Formula  Symmetry  experimental value  Functional  Average volume per atom [Å^3/atom]
PbGeSe2  Pmc2_1  -  optB86b-vdW  27.3
L12 ScPt3  Pm-3m  volume 15.50 Å³/atom (diffraction)  r2SCAN meta-GGA  15.7